DFT results

Formula, Space group, Case, Theory, Theoretical VBM–CBM gap [eV], experiment
monoclinic BaSb2S4, C2/m, -, HSE06, 0.6, -
monoclinic LiAs3O4Cl2, Pc, -, HSE06, 3.8, -
orthorhombic AuNaSe, Cmme, -, HSE06, 2.8, -
monoclinic PaBa2TlO6, C2/m, -, HSE06, 3.9, -
ZrS2, P-3m1, -, HSE06+D3, 1.4, "band gap = 1.78 eV (single crystal, optical absorption)"
MgGe2As2S2, R-3m, -, HSE06, 1.8, -
tetragonal GaAgS2, -, -, HSE06, 2.2, band gap = 2.62 eV (298 K)
orthorhombic GaBF4, Pbcn, -, HSE06, 6.0, -
monoclinic FePS, P21/c, start: r²SCAN, GW (G0W0@r2SCAN), 1.2, "band gap = 0.25 eV (arsenopyrite type, ceramic, thermal gap, from data above 500 K, resistivity versus temperature)"
cubic Cd3SiO5, P-43m, -, HSE06, 1.7, -
tetragonal PbBaCl4, I41/amd, -, HSE06, 5.1, -
orthorhombic SnInCl3, Cmcm, -, HSE06, 2.6, -